DFT results

r2SCAN run on PtTi3N2 (space group P63/mmc) finished: ΔE_f = -1.58 eV/atom
r2SCAN+U run on Ba2LuInO5 (space group Ima2, #46), non-spin-polarized finished: ΔE_f = -2.95 eV/atom
r2SCAN run on Sr2PtB10 (space group Pbam, #55) finished: ΔE_f = -0.51 eV/atom
r2SCAN run on ThSn (space group Fm-3m, #225) finished: ΔE_f = -0.63 eV/atom
r2SCAN run on Fe3GaSi2 (space group P-3m1, #164) finished: ΔE_f = -0.12 eV/atom
r2SCAN+U+rVV10 run on FeSO3·3H2O (space group P2_1/c, #14) finished: ΔE_f = -1.22 eV/atom
r2SCAN run on tetragonal LiBO2 finished: ΔE_f = -2.56 eV/atom [expt.: LiBO2 (P21/c): formation enthalpy -1032.2 kJ/mol, or -2.6745 eV/atom (298.15 K)]
r2SCAN+rVV10 run on AgCd2AlS4 (space group I-42m, #121) finished: ΔE_f = -0.84 eV/atom
r2SCAN run on Li2GeTeO6 (space group R3), no spin finished: ΔE_f = -1.68 eV/atom
r2SCAN run on Ti4Os3Be (space group P4/mmm, #123) finished: ΔE_f = -0.66 eV/atom
r2SCAN+rVV10 run on β-Ga2Se3 (space group Cc, #9) finished: ΔE_f = -0.69 eV/atom [expt.: Ga2Se3 (phase not stated): formation enthalpy -405.85 kJ/mol (298 K)]
r2SCAN run on Ba2In2O5 (space group Ima2) finished: ΔE_f = -2.32 eV/atom
r2SCAN run on SrCa2Ti2O7 (space group Cmc2_1, #36) finished: ΔE_f = -3.40 eV/atom
r2SCAN run on Bi6TaO12 (space group R-3) finished: ΔE_f = -1.58 eV/atom
r2SCAN+rVV10 run on V3W3Si2 (space group R32, #155) finished: ΔE_f = -0.41 eV/atom
r2SCAN run on Ti6IrGa (space group Pm-3, #200) finished: ΔE_f = -0.47 eV/atom
r2SCAN run on MoTe (space group P6_3/m, #176) finished: ΔE_f = -0.28 eV/atom
r2SCAN run on NaMgH3 (space group Pnma, #62) finished: ΔE_f = -0.31 eV/atom [expt.: formation enthalpy -145 kJ/mol (from hydrogen's equilibrium pressures)]
r2SCAN run on K3GaF6 (space group Fm-3m, #225) finished: ΔE_f = -3.04 eV/atom
r2SCAN run on La4Pd3Pb4 (space group R3, #146) finished: ΔE_f = -0.64 eV/atom
r2SCAN+rVV10 run on Tl2S3 (space group Cmc2_1, #36) finished: ΔE_f = -0.25 eV/atom
r2SCAN run on Li3WO4 (space group P-1, #2) finished: ΔE_f = -2.31 eV/atom
HSE06 run on KLaO2 (space group R-3m) finished: ΔE_f = -2.69 eV/atom
r2SCAN+rVV10 run on Ba2SiSe3S (space group P2_1/m, #11) finished: ΔE_f = -1.75 eV/atom
r2SCAN run on SrHg5 (space group P6/mmm, #191) finished: ΔE_f = -0.23 eV/atom
HSE06 run on TiPdGe (space group F-43m, #216) finished: ΔE_f = -0.72 eV/atom
r2SCAN run on MnNiAl2 (space group I4/mmm, #139) finished: ΔE_f = -0.42 eV/atom
r2SCAN run on Sr5Nb4O15 (space group P-3c1, #165) finished: ΔE_f = -3.21 eV/atom
r2SCAN run on MnGa4O8 (space group C2/m, #12) finished: ΔE_f = -2.06 eV/atom
r2SCAN run on RaSi (space group Cmcm, #63) finished: ΔE_f = -0.35 eV/atom
revTPSS run on L10 MnGa finished: ΔE_f = -0.25 eV/atom
PBEsol run on Hf2Ta2C3 (space group R-3m) finished: ΔE_f = -0.85 eV/atom